DFT results

Q: What does GW (G₀W₀@PBE) give for hexagonal Ge2Sb2Te5 [P-3m1]?
A: The theoretical E_gap is 0.48 eV.
Experiment gives Ge2Sb2Te5 (P-3m1) an optical gap of 0.5 eV (hexagonal).

Q: What does DFT (PBEsol) give for HfWO₅ [No. 107] (at 9 GPa)?
A: The effective mass of electrons is 0.42 m₀.

Task: estimate the WC result for EuAl₂Si₂ [No. 164] (uniaxially strained by +1.5% along [0001], zero transverse strain).
Answer: magnetic moment 1.37 μB/atom
In the lab, unstrained EuAl2Si2 (P-3m1) shows a saturation moment per atom of 1.4 μB (single crystal, in a saturating field, 2 K, SQUID magnetisation).

Task: estimate the MACE-MPA-0 (machine-learned potential) result for Na2LiSbO4 [P-6m2] (+1% biaxial strain in the (0001) plane).
Answer: energy relative to the unstrained structure 1.338 meV atom⁻¹ and average in-plane stress (tensile positive) 1.556 GPa

Task: estimate the PBE0@PBE result for BaSrCaMgSi2O8 [P3m1] (+3% uniaxial strain along [0001], other dimensions held).
Answer: theoretical E_gap 6.94 eV

Task: estimate the PET-OMAD-S (machine-learned potential) result for Mg₅Se₄Te [No. 119] (remark: without LO-TO splitting).
Answer: highest phonon wavenumber at q = 0 (without LO–TO splitting) 306 cm-1

Task: estimate the optB88-vdW result for VZr₇N₈ [No. 164].
Answer: density of states within about 0.4 eV of the Fermi energy 0.355 states/eV per atom, spin polarization near the Fermi level 15.12 % and maximum local spin moment 1.594 Bohr magnetons

Task: estimate the WC result for SnHfGe₂ [No. 160].
Answer: average Fermi velocity 2.740 10⁵ m/s

Q: What does CHGNet 0.3.0 (machine-learned potential) give for rutile HfO₂ [No. 136] (ε_[110] = +2%, uniaxial)?
A: The atomic volume is 12.9 A^3/atom.
Experiment gives unstrained HfO2 (P21/c) a volume of 11.53 Å³/atom (diffraction).

Q: What does DFT (PBEsol) give for Sr3Ca3Au2ZnHg [Amm2] (+2.4% biaxial strain in the (001) plane, other dimensions held)?
A: The energy relative to the unstrained structure is 8.015 meV atom⁻¹ and the average in-plane stress (tensile positive) is 1.745 GPa.

Task: estimate the MS2 result for In₃BP₄ [No. 215].
Answer: formation energy per atom -0.09 eV atom⁻¹

Task: estimate the hybrid DFT (HSE06) result for BaSrZr₂O₆ [No. 65].
Answer: theoretical Eg^dir 4.932 eV

Q: What does HSE06@PBE give for CdTeMoO6 [P-421m] (-3% biaxial strain in the (001) plane)?
A: The theoretical Eg^dir is 4.534 eV.
As measured, unstrained CdTeMoO6 (tetragonal, P-421m) has a band gap of 3.59 eV.

Q: What does MACE-MPA-0 (machine-learned potential) give for CsLuMn₂O₆ [No. 187] (remark: without LO-TO splitting)?
A: The highest phonon wavenumber at q = 0 (without LO–TO splitting) is 701 cm-1.

Task: estimate the hybrid DFT (HSE06) result for Na₃BiSe₃ [No. 198] (at 0.5 GPa).
Answer: theoretical Eg^dir 2.625 eV

Task: estimate the MS2 result for FeIrMn₂ [No. 225].
Answer: density of states within about 0.2 eV of the Fermi energy 0.597 states/eV per atom, average Fermi velocity 3.889 10⁵ m/s, spin polarization near the Fermi level 83.66 % and maximum local spin moment 3.243 Bohr magnetons

Q: What does PET-OMAD-S (machine-learned potential) give for TiNbGe₂Si₂ [No. 5]?
A: The bulk modulus B is 141 GPa.

Task: estimate the MACE-MPA-0+D3(BJ) (machine-learned potential) result for W₄S₅Se₃ [No. 6] (ordered Pm structure with 40% unlike-atom pairs).
Answer: energy relative to the Pm ordering with 45% unlike pairs -0.362 meV atom⁻¹

Task: estimate the WC result for arsenopyrite (FeAsS) (sheared by +4.5% between the [100] and [010] axes) (remark: doubtful).
Answer: harmonic mean of the directional hole effective masses 1.665 m₀

Task: estimate the DFT (PBEsol) result for beta-SrSi₂.
Answer: ρλ product along [001] 35.12 10⁻¹⁶ Ω m²

Q: What does BLYP give for Mg2Zn2S3Se [P3m1]?
A: The atomic volume is 23.4 A^3/atom.

Task: estimate the GW (G₀W₀@PBE) result for Sc₃C₂I [No. 164].
Answer: theoretical E_gap 0.89 eV

Task: estimate the DFT (PBE) result for Ti₂CdPb [No. 123].
Answer: atomic volume 19.7 A^3/atom

Task: estimate the GFN1-xTB (tight binding) result for Ga₇P₆As [No. 44].
Answer: lowest optical phonon frequency at Γ (imaginary shown as negative) 53.07 cm-1

Task: estimate the MACE-MPA-0 (machine-learned potential) result for Li₂PtOsO₆ [No. 148] (-3% isotropic strain within the (0001) plane).
Answer: atomic volume 10.0 A^3/atom

Q: What does DFT (r2SCAN) give for Pt2SSe2Te [P3m1]?
A: The density of states within about 0.2 eV of the Fermi energy is 0.500 states/eV per atom.

Q: What does DFT (r2SCAN) give for LiLaTi₂O₆ [No. 121] (remark: doubtful)?
A: The effective mass of electrons is 0.77 m₀.

Q: What does DFT (PBEsol) give for rhombohedral Al₄C₃ (+4.5% isotropic strain within the (11-20) plane) (remark: without LO-TO splitting)?
A: The highest phonon wavenumber at q = 0 (without LO–TO splitting) is 748 cm-1.
As measured, Al4C3 (R-3m) has a highest zone-centre phonon of 864 cm⁻¹ (the highest of six Raman-active modes, at room temperature, by Raman spectroscopy, on a powder).

Q: What does DFT (r2SCAN) give for SnOS [No. 156] (lattice parameters set to PtOS values)?
A: The theoretical E_gap is 0.33 eV.

Task: estimate the PET-OMat-S (machine-learned potential) result for ZrTa [P-3m1] (remark: without LO-TO splitting).
Answer: highest phonon wavenumber at q = 0 (without LO–TO splitting) 164 cm-1

Task: estimate the PET-OMat-S (machine-learned potential) result for ZrTi3Si2Ge2 [Pm].
Answer: arithmetic mean of the Voigt and Reuss shear moduli 72.46 GPa, Young's modulus (Voigt–Reuss–Hill average) 184.0 GPa, VRH Poisson's ratio 0.270, longitudinal wave speed cL in a polycrystal 6.438 km/s, speed of sound (shear waves, polycrystal) 3.615 km/s and θD from elastic constants 472.1 K

Task: estimate the DFT (PBEsol) result for HfWN₂ [No. 187].
Answer: formation energy per atom -1.10 eV atom⁻¹